DFT results

r2SCAN gives SrRhPdP2 (space group I-4m2) a volume of 17 Å³ per atom.
r2SCAN gives Mo2CoNi2Si4 (space group Imm2) a volume of 14 Å³ per atom.
BEEF-vdW gives ZrTiPd (space group P4/nmm) a volume of 18 Å³ per atom.
PET-OMat-S (machine-learned potential) gives CoAl3 (space group P6_3/mmc) a volume of 14 Å³ per atom.
HSE06+D3 gives Mg2NiBr6 (space group C2/m) a volume of 26 Å³ per atom.
PBEsol predicts that Mg2HfTiO6 (space group R3) has a volume of 11 Å³ per atom.
Experiment gives LuCuSi (P63/mmc) a volume of 17.33 Å³/atom (diffraction). r2SCAN gives LuCuSi (space group P6_3/mmc) a volume of 17 Å³ per atom.
PBEsol predicts that Ga8Al3 (space group C2/m) has a volume of 17 Å³ per atom.
Experiment gives Ag2PdO2 (Immm) a volume of 13.56 Å³/atom (diffraction). PBEsol predicts that Ag2PdO2 (space group Immm) has a volume of 13 Å³ per atom.
r2SCAN predicts that CaAu2In (space group P6_3/mmc) has a volume of 22 Å³ per atom.
r²SCAN+SOC predicts that CuAuLi8 (space group I4_1/a) has a volume of 16 Å³ per atom.
PBEsol gives ScIn2GaO6 (space group R3) a volume of 12 Å³ per atom.
PBEsol gives W4AlIn3O16 (space group P-1) a volume of 12 Å³ per atom.
r²SCAN+SOC gives SrCaPd2P2 (space group Pmm2) a volume of 21 Å³ per atom.
PBEsol predicts that IrInO4 (space group P2_1/c) has a volume of 12 Å³ per atom.
PBEsol gives LaAgO (space group P4/nmm) a volume of 21 Å³ per atom.
PBEsol gives LiCe2O3H (space group Immm) a volume of 11 Å³ per atom.
r2SCAN gives scandium tantalate (ScTaO4) (space group P2_1) a volume of 11 Å³ per atom.
r2SCAN predicts that CrIr2Ru3 (space group Amm2) has a volume of 13 Å³ per atom.
rVV10 predicts that In3Ga3S2Te4 (space group Cm) has a volume of 32 Å³ per atom.
PBEsol gives Mg2Cd2Zn4Te3Se5 (space group Pm) a volume of 27 Å³ per atom.
r2SCAN gives ordered InAs0.8Sb0.2 (space group Imm2) a volume of 30 Å³ per atom.
r2SCAN predicts that CuInSnTeSe3 (space group P1) has a volume of 28 Å³ per atom.
PBEsol gives CaLaIrZn (space group C2) a volume of 24 Å³ per atom.
SevenNet-l3i5 (machine-learned potential) gives Ba3Mg3Au6ZnCd2 (space group C2) a volume of 26 Å³ per atom.
PBEsol predicts that Sc4InAl (space group P-6m2) has a volume of 22 Å³ per atom.
MACE-MPA-0 (machine-learned potential) gives Ba2Pb2TaNb3O12 (space group I4mm) a volume of 14 Å³ per atom.
PET-OMat-S (machine-learned potential) predicts that ordered Ag2Te0.5Se2.5 (space group I4/m) has a volume of 22 Å³ per atom.
MACE-MPA-0 (machine-learned potential) gives Au3Ag4 (space group Immm) a volume of 18 Å³ per atom.
HSE06 predicts that Bi2SbTe4 (space group Imma) has a volume of 35 Å³ per atom.
HSE06 predicts that ScSeS (space group C2/m) has a volume of 23 Å³ per atom.
r2SCAN predicts that SrRuZnP (space group P4/nmm) has a volume of 22 Å³ per atom.